DFT results

formula  symmetry  system  measured  method  result
TiN (titanium mononitride)  Fm-3m  on the lattice of ZrN  unstrained TiN (rock-salt, Fm-3m): bulk modulus = 318 GPa  MACE-MPA-0 (machine-learned potential)  bulk modulus B 93 GPa
ZnTe (zinc telluride)  F-43m  +1.5% biaxial strain in the (001) plane  unstrained ZnTe (F-43m): band gap = 2.26 eV  DFT-PBEsol  theoretical min. direct gap 1.095 eV